crystal  symmetry  case  method  remark  highest-frequency Γ mode without LO–TO splitting [cm^-1]  experiment
PtAg9  P4/mmm  -  r2SCAN  without LO-TO splitting  173  -
MoNbZrP3  R3  using the TaNbMoP3 cell parameters  HSE06  without LO-TO splitting  436  -
In4ZnCdO8  R3m  biaxially strained by -0.8% in the (0001) plane  HSE06  without LO-TO splitting  652  -
rock-salt GaP  Fm-3m  -  PBEsol  without LO-TO splitting  167  GaP (F-43m): highest zone-centre phonon = 364.8 cm⁻¹ (far-infrared ellipsometry)
ThOsH6  R-3m  at 6 GPa  PBEsol  without LO-TO splitting  2076  -
IrPdCuAl  F-43m  -  PET-OMat-S (machine-learned potential)  without LO-TO splitting  283  -
ScZr2Si  I-4m2  -  PBEsol  without LO-TO splitting  259  -
KNa2BiBr6  R3  -  HISS  without LO-TO splitting  168  -
Mo4CaBaO8  Amm2  uniaxially strained by +3.6% along [001], zero transverse strain  r2SCAN  without LO-TO splitting  583  -
CoTa2  I4/mcm  -  HSE06  without LO-TO splitting  329  -
BiCdRbI6  P312  under 3 GPa pressure  PBEsol  without LO-TO splitting  144  -
Bi4S3O4  Amm2  -  r2SCAN  without LO-TO splitting  452  -
In2Cu2Co  P3m1  under 16 GPa pressure  MACE-MPA-0 (machine-learned potential)  without LO-TO splitting  254  -
Zn2MgS3  Imm2  -  PBEsol  without LO-TO splitting  360  -
GaInAsP  P-4m2  uniaxially strained by +1.5% along [001], zero transverse strain  HSE06  without LO-TO splitting  348  -
Te  P3_121  -1% [0001] uniaxial strain  PBEsol  doubtful: it relaxed to a cell whose proportions differ from the given one's by over 8%; without LO-TO splitting  127  unstrained Te (P3121): highest zone-centre phonon = 141.2 cm⁻¹ (powder, Raman)